Task: estimate the r²SCAN result for RbSc2Hf4B10O2 [P3m1].
Answer: heat of formation -1.36 eV atom⁻¹

Q: What does r²SCAN give for ZrHfO4 [P-1, no. 2]?
A: The heat of formation is -3.77 eV atom⁻¹.

Q: What does r²SCAN give for GaPtGe [P3m1, no. 156]?
A: The heat of formation is -0.47 eV atom⁻¹.

When GaS (P63/mmc) is measured, the formation enthalpy is -210 kJ/mol, or -1.088 eV/atom (298 K).
Task: estimate the r²SCAN result for GaS [R-3m].
Answer: heat of formation -0.77 eV atom⁻¹

Q: What does r²SCAN give for CuRu2S2Cl [I4/mmm]?
A: The heat of formation is -0.46 eV atom⁻¹.

Task: estimate the r²SCAN result for AuB6N4 [P-3, no. 147].
Answer: heat of formation -0.88 eV atom⁻¹

Q: What does r²SCAN give for ZnBeC2N4 [I-42d, no. 122]?
A: The heat of formation is -0.35 eV atom⁻¹.

Q: What does r²SCAN give for PtPrSi [I4_1md, no. 109]?
A: The heat of formation is -1.22 eV atom⁻¹.